AlCuAg2 (#47) was studied in DFT-LDA, where its mean atomic volume equals 14.3 Å^3/atom.

RhCo2Al3 (P4/mmm) was studied in HSE06 hybrid DFT (remark: doubtful), where its mean atomic volume equals 12.0 Å^3/atom.

Within r2SCAN meta-GGA, bcc tantalum (-1.2% uniaxial strain along [111]) is found to have a mean atomic volume of 18.0 Å^3/atom. When unstrained Ta (Im-3m) is measured, the volume is 18.06 Å³/atom (diffraction).

In4NAs3 (#156) (at 6 GPa) was studied in r²SCAN+SOC, where its mean atomic volume equals 23.1 Å^3/atom.

SnSiS2Se2 (#5) was studied in DFT (PBEsol), where its mean atomic volume equals 26.4 Å^3/atom.

Within r²SCAN-L, IrNbTa2 (#123) is found to have a mean atomic volume of 17.0 Å^3/atom.

Within DFT (PBEsol), Sn2AsS (R-3m) (-1.2% uniaxial strain along [11-20]) is found to have a mean atomic volume of 23.2 Å^3/atom.

TiHfCN (#10) was studied in AM05, where its mean atomic volume equals 10.7 Å^3/atom.

Zr4RuCu (Cmmm) was studied in HISS, where its mean atomic volume equals 19.2 Å^3/atom.

Within WC, Al2GaP3 (#156) (at 4 GPa) is found to have a mean atomic volume of 19.8 Å^3/atom.

Within DFT (PBEsol), dimagnesium carbide (#225) is found to have a mean atomic volume of 13.3 Å^3/atom.

Within HSE06 hybrid DFT, Co4RhIr5 (#38) (remark: doubtful: the cell isn't fully relaxed) is found to have a mean atomic volume of 13.5 Å^3/atom.

Within r2SCAN meta-GGA, ScMg6Ca (#187) is found to have a mean atomic volume of 24.6 Å^3/atom.

Ti6Al2N (Fm-3m) was studied in r²SCAN+D3(BJ), where its mean atomic volume equals 14.8 Å^3/atom.

Within DFT (PBEsol), Ca4Sr2TeSe5 (#5) is found to have a mean atomic volume of 27.7 Å^3/atom.

Ge3Si5 (R3m) was studied in DFT (PBEsol), where its mean atomic volume equals 21.0 Å^3/atom.